Simulation summary

With BEEF-vdW, we obtain for Cu2SnS3 (Imm2) (at 12 GPa) a cell volume per atom of 18.3 A^3/atom. As measured, Cu2SnS3 (Cc) at ambient pressure has a volume of 20.11 Å³/atom (diffraction).
With r2SCAN+D3(BJ), we obtain for sudovikovite (platinum diselenide) ([11$\bar{2}$0]–[0001] shear strain: +1.5%) an electronic density of states near the Fermi level (within about 0.2 eV) of 0.141 states/eV per atom, an E(ε) − E(0) of 0.402 meV/atom and a shear stress of 0.408 GPa.
Calculations on MoWSi$_{4}$ (molybdenum tungsten silicide) (No. 65) (fixed MoWGe$_{4}$ cell) with HSE06 hybrid DFT yield a theoretical E$_{g}$ of 0.00 eV.
Calculations on the Sc-Ti-Cu-Al compound ScTiCu$_{4}$Al$_{2}$ (No. 123) with DFT (PBEsol) yield a cell volume per atom of 13.8 A^3/atom.